Calculated properties

- TaRuSi (P-62m), spin-restricted: r2SCAN ΔHf -0.68 eV per atom
- Sr3Sc4O9 (R3): PBEsol, at the ground state's structure estimated depth of the Ce³⁺ 5d level below the conduction band edge 0.74 eV
- Y4MgS2 (Cmcm): r2SCAN ρ 4.12 g/cm3, energy relative to competing phases 18 meV per atom, atomisation energy per atom 4.76 eV per atom, DOS at EF 0.63 per eV per atom
- CaIrCu (Imma): r2SCAN shear elastic modulus 51 GPa, Young's modulus of elasticity 135 GPa
- Cu2CdSnTe3S (Cm): derived from HSE06, and from the study of doping limits (r2SCAN+rVV10, against HSE06's band edges) energy difference between the n-type and p-type doping limits 0.48 eV
- MgZn4O5 (P3m1): r2SCAN+rVV10 ρ 5.17 g/cm3, energy relative to competing phases 26 meV per atom, atomisation energy per atom 4.17 eV per atom
- cubic SrTiO3 (Pm-3m): r2SCAN+rVV10 ρ 5.15 g/cm3, atomisation energy per atom 6.61 eV per atom; vs expt.: density 5.13 g/cm³ (isometric, single crystal)
- Hf3PN (Cmcm): r2SCAN crystal elongation from the Wulff construction 1.21, degree of flatness of the equilibrium particle shape 1.028, fraction of the Wulff shape covered by the predominant {hkl} family 55 %, area-weighted mean surface energy from the Wulff construction 1.87 J/m2, E_form (5 nm NP) -1.227 eV per atom, ECS sphericity 0.89
- germanous oxide (P212121): r2SCAN ρ 4.74 g/cm3, energy relative to competing phases 186 meV per atom, atomisation energy per atom 4.51 eV per atom
- Bi15Sc16GaO48 (R3): r2SCANh ΔHf -2.54 eV per atom
- Mg3Hf5C (P63/mcm), (10-10) surface: r2SCAN surface energy σ 1.35 J/m2
- Sn(SCN)F (Pnma): r2SCAN+rVV10 ρ 3.35 g/cm3, energy relative to competing phases 247 meV per atom, atomisation energy per atom 4.64 eV per atom
- Si29C3 (I-43m), spin-restricted: B3LYP calculated band-gap energy 1.20 eV
- Li2ZrTeO6 (R3): HSE06 calculated band-gap energy 4.92 eV; vs expt.: band gap 4.08 eV
- Ba2CoF6 (I4/mmm): r2SCAN+U bulk elastic modulus 67 GPa
- Zr10Ga3Bi3 (P-62m): r2SCAN ΔHf -0.53 eV per atom
- NiIrO4 (Cmmm): r2SCAN+U shear elastic modulus 87 GPa, Young's modulus of elasticity 227 GPa
- CuZn2AlS4 (I-42m): DD-r2SCANH with spin-orbit coupling excess of the smallest direct bandgap over the fundamental bandgap at the DD-r2SCANH level 0.00 eV
- Cd5ZnO6 (C2/m), interstitial Al: a hydrogen-like model (on r2SCAN's band mass) (remark: a hydrogen-like estimate) EC − ED 0.00 eV, depth of the defect's deepest level from the nearer band edge 0.04 eV
- BaGaGe (P63/mmc), (10-14) surface: r2SCAN (remark: on (10−14), O next to Ba and Ga, H to Ge) r2SCAN dissociative adsorption energy of H2O (adjacent fragments) -1.38 eV
- Cs4SrSn3Se9 (R3): HSE06 calculated direct band gap 2.62 eV, bandgap calculated with spin–orbit coupling (SOC) 2.56 eV
- K4Zr5O12 (P-3m1), neutral O-site vacancy, under oxygen-rich conditions: r2SCAN E_form 6.50 eV
- Pd4Cu5Al (P4/mmm): r2SCAN total magnetic moment per atom 0.00 μB/atom
- BeGa2S4 (I-4): PBEsol total magnetic moment per atom 0.00 μB/atom
- Ir3Ag7 (Cmmm): r2SCAN atomic volume 16.7 A^3/atom
- pyrite-type platinum diphosphide(201) slab (Pa-3): r2SCAN+rVV10 (remark: may be polar) surface energy σ 2.25 J/m2
- Ga3BN4 (Cm): r2SCAN total magnetic moment per atom 0.00 μB/atom
- Sc5Ir4Si10 (P4/mbm): r2SCAN ΔHf -0.90 eV per atom
- BaYCuSe3 (Cmcm): r2SCAN minimum anti-site pair energy 2.40 eV
- La3As4 (I-43d): r2SCAN total magnetic moment per atom 0.00 μB/atom
- InSiSe3 (R-3): the study of doping limits (r2SCAN+rVV10, against HSE06's band edges) p-type pinning level E_pin − E_VBM 0.22 eV, n-type doping limit (E_CBM − EF) -0.404 eV
- InGa2As3(010) slab (Cc): r2SCAN+rVV10 surface energy σ 0.77 J/m2